{"formula": "CdZnSSe", "sg": "P3m1", "xc": "optB88-vdW", "remark": "doubtful: it includes the strain energy of another functional's geometry", "formation energy [eV/atom]": -0.70}
{"formula": "tetragonal Ni6SbS2", "sg": "I4mm", "xc": "WC", "density of states within about 0.2 eV of the Fermi level [states/eV per atom]": 0.864}
{"formula": "monoclinic Bi2CuSn", "sg": "Pm", "xc": "PET-MAD-S 1.6 (machine-learned potential)", "formation energy [eV/atom]": 0.19}
{"formula": "Sb2VFeO6", "sg": "R3", "xc": "DFT-PBE", "remark": "not the ground state; doubtful: it includes the strain energy of another functional's geometry", "formation energy [eV/atom]": -1.52}
{"formula": "A15 Ta3Si", "sg": "Pm-3n", "case": "+1.5% uniaxial deformation along [110]", "xc": "DFT-PBE", "theoretical band gap [eV]": 0.00, "experiment": "unstrained Ta3Si (A15, Pm-3n): band gap = 0 eV (a metal, no gap)"}
{"formula": "orthorhombic CaCO3", "sg": "Pnma", "xc": "DFT (r2SCAN)", "volume [Å³/atom]": 12.5, "experiment": "volume = 11.35 Å³/atom (diffraction)"}
{"formula": "monoclinic Cd4SbB3O10", "sg": "Cm", "case": "biaxially strained by -2% in the (010) plane", "xc": "MACE-MPA-0 (machine-learned potential)", "volume [Å³/atom]": 12.5}
{"formula": "tetragonal MoO2Se", "sg": "P4/mmm", "case": "under 15 GPa pressure", "xc": "DFT-PBE", "remark": "doubtful", "density of states within about 0.2 eV of the Fermi level [states/eV per atom]": 0.150, "mean Fermi velocity [10⁵ m/s]": 4.818}